First-principles data

delafossite copper aluminum oxide (space group R-3m) by hybrid DFT (HSE06) => lattice parameter a 2.852 angstrom, unit cell dimension c 16.95 angstrom, density ρ 5.111 g/cc, mean NN distance 1.875 angstrom, min. Cu–1NN distance 1.865 angstrom, first-shell Cu bond distance (max.) 1.865 angstrom [expt.: a = 2.854, c = 16.926 Å (delafossite, single crystal, hexagonal setting, single-crystal X-ray diffraction), density = 5.06 g/cm³ (delafossite)]
krypton (space group R-3m) by rev-vdW-DF2 => median optical transition energy E_med 12.38 eV, energy relative to hcp -0.01 meV/atom
Ti6IrCu (space group I4/mmm) by DFT (r2SCAN) => density ρ 7.133 g/cc, mean NN distance 2.708 angstrom, lattice parameter a 4.290 angstrom, unit cell dimension c 13.74 angstrom, average distance from the Ir site to its 8 nearest neighbors 2.668 angstrom
Pd4CuAg (space group C2/m), using the Pd4CuIn cell parameters by DFT (r2SCAN) => density of states within about 0.2 eV of the Fermi energy 1.324 states/eV per atom
lead borophosphate (space group P3221) by mBEEF => theoretical bandgap 4.99 eV
Ge2BiIn3Te8 (space group Pm) by r2SCAN+rVV10 => density ρ 6.649 g/cc, mean NN distance 2.912 angstrom, lattice parameter a 7.349 angstrom, b-axis length 4.234 angstrom, unit cell dimension c 14.02 angstrom, angle β between the conventional lattice vectors a and c 100.1 degrees
Nb5Cr2 (space group R-3m) by PET-OMat-S (machine-learned potential) (remark: without LO-TO splitting) => highest phonon wavenumber at q = 0 (without LO–TO splitting) 235 cm⁻¹
chromium nitride (space group P-6m2) by DFT (PBEsol) => ΔHf -0.76 eV per atom [expt.: CrN (fcc, Fm-3m): formation enthalpy = -123.5 kJ/mol, or -0.64 eV/atom (298 K)]